DFT results

C4H11NO2S (Pmn21) was studied in r2SCAN+rVV10, where its average volume per atom equals 8 Å^3/atom. In experiments on it, the volume is 8.89 Å³/atom (100 K, diffraction).
Within DFT-r2SCAN, MgCu2Rb3Cl9 (P-3m1) is found to have an average volume per atom of 24 Å^3/atom.
Within r2SCAN+rVV10, Ba2GeBiAs (P21/m) is found to have an average volume per atom of 36 Å^3/atom.
Within DFT-r2SCAN, PtMoSi (Pnma) is found to have an average volume per atom of 14 Å^3/atom.
Sn4Pt2Ca3 (C2/m) was studied in DFT-r2SCAN, where its average volume per atom equals 25 Å^3/atom.
Within DFT-r2SCAN, Cu2La3Si4 (C2/m) is found to have an average volume per atom of 21 Å^3/atom.
C8H10Mn3N8O10 (P21/c) was studied in r2SCAN+rVV10, where its average volume per atom equals 10 Å^3/atom.
Within DFT-r2SCAN, Al5AuPtLa (Imm2) is found to have an average volume per atom of 19 Å^3/atom.
Within r2SCAN+U, Ba2MnAs2O8 (P21/c) is found to have an average volume per atom of 16 Å^3/atom.
Ta2WCr (P4/mmm) was studied in DFT-r2SCAN, where its average volume per atom equals 16 Å^3/atom.
Within DFT-r2SCAN, Au2Y (I4/mmm) is found to have an average volume per atom of 21 Å^3/atom.
Within DFT-r2SCAN, PtCu2Au5 (Pbam) is found to have an average volume per atom of 16 Å^3/atom.
Within DFT-r2SCAN, AlW2V5 (I4/mmm) is found to have an average volume per atom of 14 Å^3/atom.
L21 InNi2Sc was studied in DFT-r2SCAN, where its average volume per atom equals 15 Å^3/atom.
FrK4F5 (C2/m) was studied in DFT-r2SCAN, where its average volume per atom equals 21 Å^3/atom.
Within DFT-r2SCAN, SnPd12La4 (Im-3m) is found to have an average volume per atom of 19 Å^3/atom.
Sn2Ga2Ba (I4/mmm) was studied in DFT-r2SCAN, where its average volume per atom equals 28 Å^3/atom.
Co7Ta6 μ phase was studied in DFT-r2SCAN, where its average volume per atom equals 13 Å^3/atom.
Within DFT-r2SCAN, Ga2Pt4NiMg (P4/mmm) is found to have an average volume per atom of 14 Å^3/atom.
YB5O9 (P21/c) was studied in DFT-r2SCAN, where its average volume per atom equals 9 Å^3/atom.
Within DFT-r2SCAN, Al8Cr4Y (I4/mmm) is found to have an average volume per atom of 16 Å^3/atom.
Within DFT-r2SCAN, La2Rh3CuGa4 (P-4m2) is found to have an average volume per atom of 19 Å^3/atom.
Within DFT-r2SCAN, Ni2EuPH (Cmcm) is found to have an average volume per atom of 13 Å^3/atom.
ZnCeKSe3 (Cmcm) was studied in r2SCAN+rVV10, where its average volume per atom equals 28 Å^3/atom.